First-principles data

| Compound | Space group | Method | Volume [Å³/atom] | experiment |
|---|---|---|---|---|
| AuPd7As2 | I4/mmm, No. 139 | r²SCAN | 16 | - |
| double perovskite MoNiBa2O6 | - | r²SCAN+U | 13 | volume = 13.03 Å³/atom (diffraction) |
| Tl | P63/mmc, No. 194 | r²SCAN | 30 | volume = 28.57 Å³/atom (297 K, diffraction) |
| GaNiLa2Si2 | Imm2, No. 44 | r²SCAN | 22 | - |
| Ga4Ti2Sc | I4/mmm, No. 139 | r²SCAN | 17 | - |
| wülfingite (ZnO2H2) | - | r²SCAN+rVV10 | 10 | volume = 10.65 Å³/atom (5 K, diffraction) |
| Ga2InN3 | Cmc21, No. 36 | r²SCAN | 13 | - |
| AlFe8Nb3 | P3m1, No. 156 | r²SCAN | 13 | - |
| AlY3O6 | Cmc21, No. 36 | r²SCAN | 13 | - |
| BaTiO3 | Amm2 | r²SCAN | 13 | volume = 12.85 Å³/atom (diffraction) |
| Sr2Ti2Sb2OF2 | I4/mmm | r²SCAN | 20 | - |
| LiMg2Ga | Fm-3m | r²SCAN | 18 | volume = 17.72 Å³/atom (diffraction) |
| Hf3InN2 | P63/mmc, No. 194 | r²SCAN | 15 | - |
| GaCo4Mn3 | I4/mmm, No. 139 | r²SCAN | 11 | - |
| hexagonal perovskite Nb4Ba5O15 | - | r²SCAN | 14 | volume = 14.28 Å³/atom (298 K, diffraction) |
| SnMgCs2 | Cmcm, No. 63 | r²SCAN | 48 | - |
| AlNb4C3 | P63/mmc, No. 194 | r²SCAN | 13 | - |
| NiHf3C | Cmcm, No. 63 | r²SCAN | 16 | - |
| ZrSc5N4 | C2/m, No. 12 | r²SCAN | 14 | - |
| Fe3In | Pmmn | r²SCAN | 14 | - |
| Ti4N | P2/m, No. 10 | r²SCAN | 15 | - |
| Ni6Mo2P3 | Pmmn, No. 59 | r²SCAN | 12 | - |
| Nb2Sr2O7 | Fd-3m, No. 227 | r²SCAN | 14 | Nb2Sr2O7 (Cmc21): volume = 13.58 Å³/atom (diffraction) |
| CuNi9Ta2 | P4/mmm, No. 123 | r²SCAN | 12 | - |